Calculations on cubic HfNi4Pt (F-43m) with GGA-PBEsol yield a lowest ω_opt(Γ) (< 0 if imaginary) of 124.6 cm^-1.
Calculations on Ga3AlSbAs3 (Amm2) with SCAN yield a theoretical band gap E_g of 0.44 eV.
With PET-OMAD-S (machine-learned potential), we obtain for hexagonal Zr3VC2N2 (P-6m2) a ΔE_f of -1.25 eV/atom.
With r²SCAN, we obtain for monoclinic silica (C2) (under biaxial strain of -2.4% in the (010) plane) (remark: without LO-TO splitting) a maximum zone-center phonon frequency (no LO-TO splitting) of 1228 cm^-1. Measurements on unstrained SiO2 (rutile (stishovite), P42/mnm) find a highest zone-centre phonon of 967 cm⁻¹ (Raman scattering).
Calculations on cubic AuCu4Ag (F-43m) (with the lattice vectors of AuCu4In) with PET-OMat-S (machine-learned potential) (remark: without LO-TO splitting) yield a maximum zone-center phonon frequency (no LO-TO splitting) of 294 cm^-1.
Calculations on tetragonal Sc3Co2Ga (P4/mmm) (uniaxial strain ε = -3.6% along [001]) with GGA-PBEsol (remark: without LO-TO splitting) yield a maximum zone-center phonon frequency (no LO-TO splitting) of 313 cm^-1.
Calculations on tetragonal NbNi2Al (P4/mmm) with r²SCAN yield a ρ of 7.668 g/cm³, an average nearest-neighbor distance ⟨d_NN⟩ of 2.513 angstrom, a lattice parameter a of 2.770 angstrom, a lattice constant c of 6.695 angstrom and a mean distance between the nickel site and the 13 closest atoms of 2.666 angstrom.
Calculations on Ba3CaSbTe2Cl (Immm) with HISS+SOC yield a theoretical band gap E_g of 1.33 eV.
Calculations on hexagonal LaIr2Al3 (P6/mmm) with LDA yield a ΔE_f of -0.73 eV/atom.
Calculations on cubic strontium hydride (Fm-3m) with r²SCAN yield a bulk elastic modulus of 37 GPa. Measurements on SrH2 (P63/mmc) find a bulk modulus of 42.4 GPa (extrapolated to zero pressure from above about 7 GPa, at room temperature, by x-ray diffraction under compression, on a powder).
With AM05, we obtain for orthorhombic Sr2Ag (Pnnm) a density of states N(E) averaged over approximately E_F ± 0.2 eV of 0.702 states/eV per atom.
Calculations on tetragonal HfV2N (P4/nmm) with r2SCAN+D3(BJ) yield a ΔE_f of -1.00 eV/atom.
Calculations on hexagonal LaCu2Ga3 (P6/mmm) (under biaxial strain of +1.6% in the (10-10) plane) with AM05 yield a volume of 17.2 Å3/atom.
With GGA-PBEsol, we obtain for hexagonal SrAgP (P-6m2) a bulk elastic modulus of 64 GPa.
With MACE-MPA-0 (machine-learned potential), we obtain for Cs2CdZrO4 (I-4) a volume of 23.4 Å3/atom.
Calculations on GaMoO4F (P4/nmm) (at 4 GPa) with GGA-PBEsol yield a lowest ω_opt(Γ) (< 0 if imaginary) of -105.7 cm^-1.
Calculations on monoclinic Ca2Hf3O8 (C2/m) (applied [100]–[010] shear of +1.5%) with GGA-PBEsol yield a theoretical band gap E_g of 4.09 eV.
With LDA, we obtain for orthorhombic Zn3SeTe2 (Imm2) (remark: doubtful: it includes the strain energy of another functional's geometry) a ΔE_f of -0.46 eV/atom.
With GGA-PBEsol, we obtain for orthorhombic K2Li2SeS (Imma) a transverse elastic wave velocity in the polycrystal of 2.640 km s⁻¹ and a θ_D^el of 309.0 K.
With DD-PBE0, we obtain for AlSb (F-43m) (-1.5% biaxial strain in the (110) plane) a theoretical E_g^dir of 2.080 eV. In experiments on unstrained AlSb (sphalerite, F-43m), the smallest direct gap is 2.38 eV.
With vdW-DF2, we obtain for Mg3BN3 (P63/mmc) (+1% biaxial strain in the (11-20) plane) a volume of 13.0 Å3/atom. Experimentally, unstrained Mg3BN3 (P63/mmc) has a volume of 12.46 Å³/atom (diffraction).
Calculations on Li3NbO4 (I-42m) with HSE yield a θ_D^el of 482.0 K.
With r²SCAN, we obtain for triclinic In3BiSb4O12 (P1) a static dielectric constant ε_0 of 13.6.
With HSE, we obtain for trigonal yttrium oxysulphide a theoretical E_g^dir of 4.409 eV.